Crystal & Space group & Case & Functional & Remark & Result & expt. \\
\hline
TlPF$_6$ (thallium(I) hexafluorophosphate) & R$\bar{3}$m, rhombohedral & +1.6% biaxial strain in the (0001) plane & r²SCAN & - & lattice constant c 7.352 Å; density 4.805 g/cm³; mean distance to the nearest neighbour 1.797 Å; strain normal to the (0001) plane -0.705 % & unstrained TlPF6 (cubic, Fm-3m): density = 4.6 g/cm³ \\
BaZn$_2$GaSn & Fmm2, orthorhombic & - & r²SCAN & - & lattice constant c 11.21 Å; density 6.380 g/cm³; mean distance to the nearest neighbour 2.829 Å; mean distance from Ga to its 5 nearest neighbours 2.660 Å & - \\
GdCuOSe & P4/nmm, tetragonal & +1.5% uniaxial strain along [100] & GGA-PBEsol & - & lattice constant c 8.506 Å; density 8.099 g/cm³; mean distance to the nearest neighbour 2.362 Å; shortest distance from Se to its first shell of neighbours 2.474 Å; longest distance from Se to its first shell of neighbours 2.482 Å; mean transverse strain -0.455 % & unstrained GdCuOSe (P4/nmm): c = 8.707 Å \\
W$_2$SO$_5$ & P4mm, tetragonal & - & HSE & doubtful: two programs disagree under PBEsol & lattice constant c 5.747 Å; shortest distance from W to its first shell of neighbours 1.683 Å & - \\
Na$_2$GeN$_2$ & I4/mmm, tetragonal & -0.75% biaxial strain in the (100) plane & HSE & - & lattice constant c 12.40 Å; density 2.981 g/cm³; mean distance to the nearest neighbour 1.962 Å; shortest distance from Ge to its first shell of neighbours 1.681 Å; longest distance from Ge to its first shell of neighbours 1.681 Å; strain normal to the (100) plane 0.334 % & - \\
Zn$_3$WN$_4$ & I$\bar{4}$2m, tetragonal & -1% biaxial strain in the (100) plane & r²SCAN & - & lattice constant c 9.038 Å; density 7.484 g/cm³; mean distance to the nearest neighbour 1.933 Å; shortest distance from N to its first shell of neighbours 1.876 Å; longest distance from N to its first shell of neighbours 2.043 Å; strain normal to the (100) plane 1.165 % & - \\
TlGaSSe & P6$_3$mc, hexagonal & - & r²SCAN+D3(BJ) & doubtful & lattice constant c 16.30 Å & - \\
In$_2$Al$_2$PAs$_3$ & P3m1, trigonal & -2.4% biaxial strain in the (10-10) plane & HSE & - & lattice constant c 13.23 Å; density 4.637 g/cm³; mean distance to the nearest neighbour 2.442 Å; shortest distance from Al to its first shell of neighbours 2.341 Å; longest distance from Al to its first shell of neighbours 2.499 Å; strain normal to the (10-10) plane 1.721 % & - \\
CaInVF$_6$ & P312, trigonal & - & GGA-PBEsol & doubtful & lattice constant c 5.609 Å & - \\
CdSiBi2 & I-42d & -1% uniaxial strain along [100] & r²SCAN & - & lattice constant c 12.50 Å; density 6.909 g/cm³; mean distance to the nearest neighbour 2.749 Å; shortest distance from Cd to its first shell of neighbours 2.896 Å; longest distance from Cd to its first shell of neighbours 2.896 Å; mean transverse strain 0.375 % & - \\
KBi$_2$NbO$_6$ & C2/m, monoclinic & - & HSE & doubtful: two programs disagree under PBEsol & lattice constant c 9.577 Å & - \\
SrAg$_2$PbCl$_6$ & R$\bar{3}$, rhombohedral & -0.75% uniaxial strain along [1-100] & HSE & - & lattice constant c 20.35 Å; density 3.999 g/cm³; mean distance to the nearest neighbour 2.715 Å; shortest distance from Cl to its first shell of neighbours 2.666 Å; longest distance from Cl to its first shell of neighbours 3.046 Å; mean transverse strain 0.302 % & - \\